First-principles data

[DFT (r2SCAN)] molybdenum dihydride (MoH2) (Fm-3m, cubic), (1 1 1) slab: E_vac − EF = 4.4 eV
[DFT (r2SCAN)] Ag2MgSnS4 (I-4): modulus of rigidity = 15 GPa, Young's modulus (Y) = 41 GPa
[HSE06 with spin-orbit coupling where it matters, at 300 K] HfSe2S (P21/m), carriers: both: n-type DOS effective mass md* at the HSE06 level = 1.00 m_0, HSE06 hole DOS mass = 2.79 m_0
[DFT (r2SCAN)] SrNi2P2(1 0 3) (I4/mmm, tetragonal), no spin: E_vac − EF = 3.8 eV
[DFT (r2SCAN)] Sc2TiN3 (I4/mmm): modulus of rigidity = 184 GPa, Young's modulus (Y) = 437 GPa
[hybrid DFT (HSE06)] LiBiSnS4 (P4/nnc, tetragonal): calculated lowest direct bandgap = 2.30 eV
[r2SCAN+U] MgFe2O4 (Fd-3m): bulk modulus B0 = 174 GPa; vs experimental value: bulk modulus 170.5 GPa (spinel, 300 K, powder XRD equation of state)
[r2SCAN+rVV10] Hg2SnS4 (I-42m, tetragonal): modulus of rigidity = 12 GPa, Young's modulus (Y) = 32 GPa
[DFT (r2SCAN)] Ni3Si2 (P21/m, monoclinic): density ρ = 6.88 g/cm3, energy above the convex hull of competing phases = 27 meV/atom, energy of cohesion = 5.12 eV per atom, total DOS at the Fermi energy = 0.40 per eV per atom; vs experimental value: Ni3Si2 (orthorhombic, Cmc21): density 6.75 g/cm³
[DFT (r2SCAN)] La2MgO4 (Cmce, orthorhombic): modulus of rigidity = 78 GPa, Young's modulus (Y) = 195 GPa
[r2SCAN+rVV10] cesium platinum iodide (Cs2PtI6) (Fm-3m, cubic): calculated E_gap = 0.6 eV; vs experimental value: optical gap 1.3 eV (powder, UV-vis-NIR with integrating sphere)
[DFT (r2SCAN)] Zn2AlSbS2 (Cmc21): modulus of rigidity = 33 GPa, Young's modulus (Y) = 85 GPa
[phonons alone in r2SCAN, at 300 K] Sc3Si2B4 (P-62m, hexagonal), spin-orbit: if heavy: ρph(300 K) from r2SCAN with any SOC correction = 10.45 micro-ohm cm, r2SCAN electron mean free path at room temperature, including any spin-orbit correction = 16.9 nm
[DFT (PBEsol)] Hf2Ti4Os5Hg (P4/mmm, tetragonal): bulk modulus B0 = 204 GPa
[r2SCAN+rVV10] Tl2Sn2S5 (C2/c, monoclinic): magnetic moment = 0.0 Bohr magnetons per atom
[r2SCAN+rVV10] RbScS2 (P63/mmc, hexagonal): magnetic moment = 0.0 Bohr magnetons per atom